FePt2Ni2 [R-3m] by PBEsol → volume 12.8 Å³ per atom
Mg2SnCdSe4 [P4/mmm], In atom occupying a Cd lattice site, site fraction 1/4 by PBEsol → density of states within about 0.4 eV of the Fermi level 0.114 states/eV per atom
MnTe2 [Pa-3] by PET-OMat-S (machine-learned potential) → volume 21.4 Å³ per atom; vs experiment: volume 27.89 Å³/atom (diffraction)
2H-SnS2 [P-3m1], sheet, 4 layers by r2SCAN+D3(BJ) → computed band gap 1.88 eV; vs experiment: SnS2 (P-3m1): band gap 2.27 eV (monolayer)
perovskite KMgF3 [Pm-3m], neutral Mg monovacancy, 40 atoms per supercell, pure elements as reference by PET-OMat-S (machine-learned potential) → formation energy 12.32 eV
IrPtSi2 [Pmc21], neutral Ir monovacancy, 32 atoms per supercell, pure elements as reference by vdW-DF-C09 (remark: doubtful: it includes the strain energy of another functional's geometry) → formation energy 2.41 eV
MgAl2 [I41/amd], In substituting for Al, under +1.5% of biaxial strain in the (001) plane, 1 in 16 by PBEsol → substitution energy 0.31 eV
ReFe3, (0001) film, about 10 Å thick ({0001} on the underlying hexagonal axes) by r2SCAN (remark: doubtful) → work function 5.22 eV
SnGe10Si [Pm], neutral Ge monovacancy (site 10 of 10), supercell size: 24 atoms by PBEsol → density of states within about 0.4 eV of the Fermi level 0.214 states/eV per atom
FeSi-type RuGe(001) surface, 9.6 Å thin film by LDA → work function 4.87 eV
SnGeSeTe [Pm] by rVV10 → lattice constant a 4.757 Å, lattice constant b 4.232 Å, lattice constant c 11.80 Å, density 5.563 g/cm³, mean distance to the nearest neighbour 2.776 Å, β of the conventional cell 91.22 °
ordered Ta0.6Nb0.4(001) surface [C2/m], 10.3 Å thin film by LDA → mean distance to the nearest neighbour 2.709 Å, distance between the film's outermost nuclei 8.836 Å, shortest distance between two atoms 2.636 Å
InVO3 [R3c] by PBEsol → computed band gap 0.00 eV
ZrSiC2 [Cm] by PBEsol → hole mass (harmonic mean over directions) 1.546 m_e
FeSe [P4/nmm], freestanding sheet, layer count 1 by rev-vdW-DF2 (remark: doubtful) → work function 4.56 eV; vs experiment: FeSe (P4/nmm): work function 5.05 eV (on the (001) face, by laser photoemission, on a cleaved crystal)
In3Ga2As4Sb(100) surface [Imm2], 6.4 Å thin film by MACE-MPA-0 (machine-learned potential) → surface energy 0.46 J/m²